Calculated properties

LAK run on inverse spinel CoFe2O4 (Imma) finished: formation energy from the elements = -1.7 eV atom⁻¹; vs measured: CoFe2O4 (Fd-3m): formation enthalpy -1089 kJ/mol (298 K, Kubaschewski's thermochemical tables)
r2SCAN+D4 run on Nb5Ge3 (I4/mcm) finished: cell length a = 10.171 angstrom, unit-cell parameter c = 5.126 angstrom; vs measured: a = 10.14, c = 5.15 Å (W5Si3 type)